According to WC, Li4Cl3Br [Pm-3m] (+1.2% biaxial strain in the (001) plane) has a volume of 17.6 Å³/atom. At the DFT (LDA) level, tetragonal Al4La [I4/mmm, tetragonal] shows a volume of 20.3 Å³/atom. According to r²SCAN+SOC, rhombohedral Hg4S3Te [R3m, rhombohedral] has a volume of 27.9 Å³/atom. According to DFT-PBEsol, chalcopyrite copper aluminium diselenide [I-42d, tetragonal] (biaxial ε_∥ = -1%, (100) plane) has a volume of 21.1 Å³/atom. As measured, unstrained CuAlSe2 (I-42d) has a volume of 21.54 Å³/atom (diffraction). According to HISS, Rh2CoAl3 [P4/mmm] has a volume of 12.6 Å³/atom. According to DFT (r2SCAN), monoclinic O6Ti2Zr [Cm, monoclinic] (at p = 10 GPa) has a volume of 11.0 Å³/atom. At the DFT (r2SCAN) level, cubic NbV4Zr [F-43m, cubic] (+0.5% uniaxial strain parallel to [111]) shows a volume of 15.7 Å³/atom. At the DFT (r2SCAN) level, hexagonal CInTi2 [P6_3/mmc, hexagonal] (-1.5% uniaxial strain parallel to [0001]) shows a volume of 14.9 Å³/atom. At the DFT (r2SCAN) level, monoclinic BaO6Sr2Zn3 [C2, monoclinic] (at p = 3 GPa) shows a volume of 15.2 Å³/atom. At the optB88-vdW level, W2Se3Te [P3m1] (+1.5% biaxial strain in the (0001) plane) shows a volume of 23.3 Å³/atom. At the LC-ωPBE level, orthorhombic AgHg2InSe2Te2 [Fmm2, orthorhombic] shows a volume of 30.1 Å³/atom. According to DFT-PBEsol, moncheite (platinum ditelluride) (+0.5% uniaxial strain parallel to [11-20]) has a volume of 24.3 Å³/atom. Experimentally, unstrained PtTe2 (P-3m1) has a volume of 24.43 Å³/atom (diffraction).